At the DFT (PBE) level, CeVO4 in I41/amd shows a Ce spin moment of 0.74 Bohr magnetons.
At the AM05 level, cuprous chromite (CuCrO2) in R-3m, No. 166 shows a cell parameter a of 2.898 angstrom and a c-axis length of 17.284 angstrom. Experimentally, it has a = 2.968, c = 17.002 Å (mcconnellite, powder, electric kiln fired, XRD).
At the B3LYP level, kieserite-type FeSO4·H2O shows a volume of 10.7 A^3/atom. In the lab, it shows a volume of 10.12 Å³/atom (193 K, diffraction).
At the B3LYP level, bcc iron shows a net spin moment of 2.76 μB per atom. In the lab, it shows a saturation moment per atom of 2.2 μB (bcc, 0 K).
According to HSEsol, stibiocolumbite (NbSbO4) has a calculated band gap Eg of 3.68 eV. As measured, NbSbO4 (Pna21) has a band gap of 3.1 eV (powder, diffuse reflectance).
According to optB86b-vdW, gallium arsenide (GaAs) has a zone-center transverse-optic mode frequency ωTO of 257 cm⁻¹. Experiment gives GaAs (F-43m) a zone-centre TO phonon of 33.2 meV (zincblende).
According to r2SCANh, apatite calcium fluoride phosphate has a ΔHf of -3.28 eV per atom. Experimentally, Ca5(PO4)3F (P63/m) has a formation enthalpy of -6872.2 kJ/mol (fluorapatite, 298 K).
At the HSE06 hybrid DFT level, strontium aluminum niobate (Sr2AlNbO6) in Fm-3m, No. 225 shows an ε∞ of 4.03.
At the r2SCAN+D3 level, MoSi2-type Hf2Cu in I4/mmm shows a cell parameter a of 3.143 angstrom and a c-axis length of 11.080 angstrom. Experiment gives Hf2Cu (I4/mmm) a = 3.17, c = 11.133 Å (MoSi2 type).
At the HSE06+D3 level, europium(II,III) sulfide (Eu3S4) in I-43d, No. 220 shows a ΔHf of -2.13 eV per atom.
At the r2SCANh level, alpha-Sm in R-3m shows a cell parameter a of 3.705 angstrom and a c-axis length of 26.672 angstrom. In the lab, Sm (R-3m) shows a = 3.629, c = 26.207 Å (rhombohedral, ABABCBCAC stacking, 298 K, hexagonal axes).
At the vdW-DF-cx level, K2Mn(SO4)2·2H2O in P-1, No. 2 shows a cell parameter a of 6.542 angstrom, a lattice parameter b of 7.308 angstrom, a c-axis length of 10.707 angstrom, an angle between the b and c axes of 72.79 degrees, an angle between the a and c axes of 74.17 degrees and an interaxial angle gamma of 70.14 degrees.
According to vdW-DF-cx, AlB2-type zirconium diboride has a ΔHf of -1.09 eV per atom. In experiments on it, the formation enthalpy is -322.14 kJ/mol (AlB2 type, 298 K).
At the AM05 level, cyanospinel potassium tetracyanocadmate shows a volume of 24.9 A^3/atom. Experimentally, K2Cd(CN)4 (Fd-3m) has a volume of 24.06 Å³/atom (diffraction).
At the RPBE level, double perovskite Ca2AlTaO6 shows an ε∞ of 4.27.
At the MS2 level, tarapacaite (potassium chromate) (remark: without LO-TO splitting) shows a maximum zone-center phonon frequency (no LO-TO splitting) of 969 cm⁻¹.